Calculations on Hf2Ta3Pt [R-3m] with r2SCAN yield a formation energy from the elements of -0.38 eV per atom.
With PET-OMat-S (machine-learned potential), we obtain for TiRu₂PtAl₂ [Cmmm] a Voigt–Reuss–Hill shear modulus of 104.8 GPa, a modulus of elasticity (Hill average) of 268.3 GPa, an isotropic Poisson ratio (VRH) of 0.280, a longitudinal wave speed cL in a polycrystal of 5.933 km s⁻¹, a polycrystalline transverse sound velocity of 3.282 km s⁻¹ and a Debye temperature from elastic constants of 449.6 K.
With r2SCAN+D3(BJ), we obtain for TaPt₂S₃TeSe₂ [Cm] an average distance between Se and its 3 nearest neighbours of 2.587 Å and an average distance between Te and its 3 nearest neighbours of 2.670 Å.
With r2SCAN, we obtain for TcAgF6 [R-3] a second-order elastic constant C33 of 29.80 GPa, a second-order elastic constant C44 of 13.04 GPa, an isotropic Poisson ratio (VRH) of 0.335, a longitudinal wave speed cL in a polycrystal of 2.559 km s⁻¹, a polycrystalline transverse sound velocity of 1.274 km s⁻¹ and a Debye temperature from elastic constants of 174.8 K.
With PET-OMAD-S (machine-learned potential), we obtain for Al₃N₂As [P6₃mc] a second-order elastic constant C44 of 50.01 GPa, an isotropic Poisson ratio (VRH) of 0.324, a longitudinal wave speed cL in a polycrystal of 7.172 km s⁻¹, a polycrystalline transverse sound velocity of 3.662 km s⁻¹ and a Debye temperature from elastic constants of 509.9 K.
With HSE06, we obtain for Pd₇In [I4/mmm] (remark: without LO-TO splitting) an ω_max(Γ) of 206 cm-1.
Calculations on rubidium azide (RbN₃) [R3̄m] with evGW0@r2SCAN yield a theoretical bandgap of 7.11 eV.
With PET-MAD-S 1.6 (machine-learned potential), we obtain for Hg₅S₄Te [R3m] (remark: without LO-TO splitting) an ω_max(Γ) of 274 cm-1.
Calculations on GaAlP₂ [P4̄m2] (-1.6% biaxial strain in the (110) plane) with PET-OMat-S (machine-learned potential) yield a Tr(κL)/3 at 300 K of 39.75 W/m·K, an in-plane (⊥ c) lattice thermal conductivity at 300 K of 45.02 W/m·K, a lattice contribution to the c-axis thermal conductivity at 300 K of 29.20 W/m·K and an average lattice thermal conductivity of the isotopically pure crystal at 300 K of 40.83 W/m·K.
Calculations on CuPt-ordered InAlP₂ (at 6 GPa) with BEEF-vdW yield an atomic volume of 21.9 Å³/atom.
Calculations on cubic dicalcium silicide with HISS (remark: without LO-TO splitting) yield an ω_max(Γ) of 229 cm-1.
With PBEsol, we obtain for spinel silicon nitride (+0.8% uniaxial strain along [001]) an atomic volume of 8.3 Å³/atom. As measured, unstrained Si3N4 (P63/m) has a volume of 10.39 Å³/atom (150 K, diffraction).
Calculations on ZnAgAsO₄ [Cmcm] with PBEsol yield a Voigt–Reuss–Hill shear modulus of 25.24 GPa, a modulus of elasticity (Hill average) of 70.30 GPa, an isotropic Poisson ratio (VRH) of 0.393, a longitudinal wave speed cL in a polycrystal of 4.808 km s⁻¹ and a polycrystalline transverse sound velocity of 2.022 km s⁻¹.
Calculations on Ca2MgPAs [Cmc21] (+1.6% biaxial strain in the (010) plane) with r2SCAN yield a lowest q = 0 optical phonon frequency ν_opt (minus sign if imaginary) of 96.91 cm-1, an average electronic part of the relative permittivity of 7.411 and a direction-averaged n(0) of 2.722.
Calculations on AlGeTe₃ [P3̄1m] with optPBE-vdW yield an average electron effective mass of 0.10 m_0.
Calculations on Ga₃Al₂N₃As₂ [R3m] with r2SCAN+rVV10+SOC yield a formation energy from the elements of -0.45 eV per atom.
With r2SCAN+D3(BJ), we obtain for LaMnSi [P4/nmm] a formation energy from the elements of -0.54 eV per atom.
With HSE12, we obtain for TiIrRhAl [I-4m2] a theoretical bandgap of 0.00 eV.
With optPBE-vdW, we obtain for AlNiCu₂ [Pmm2] an electronic density of states near the Fermi level (within about 0.2 eV) of 0.400 states/eV per atom and a Fermi velocity averaged over the Fermi surface of 6.137 10⁵ m/s.
With r2SCAN, we obtain for Mg₄Rh₄PbSi₃ [I4mm] an electronic density of states near the Fermi level (within about 0.4 eV) of 0.403 states/eV per atom.
With r2SCAN, we obtain for Ba₃La [P4/mmm] a theoretical density of 4.077 g/cm3, an average nearest-neighbor distance ⟨dNN⟩ of 4.101 Å, a length of lattice vector a of 4.690 Å, a length of lattice vector c of 10.20 Å and a mean distance between the lanthanum site and the 8 closest atoms of 4.012 Å.
With HSE06, we obtain for ScHf₄Ti [Amm2] (+1.2% biaxial strain in the (100) plane) a theoretical bandgap of 0.00 eV.
With PBEsol, we obtain for wurtzite MgTe [P63mc] (-0.75% biaxial strain in the (0001) plane) a strain energy Es of 0.710 meV atom⁻¹ and a ⟨σ∥⟩ (tension positive) of -0.447 GPa.
Calculations on In5GaSe3S3 [P3m1] with r2SCAN+D3(BJ) yield a theoretical bandgap of 0.98 eV.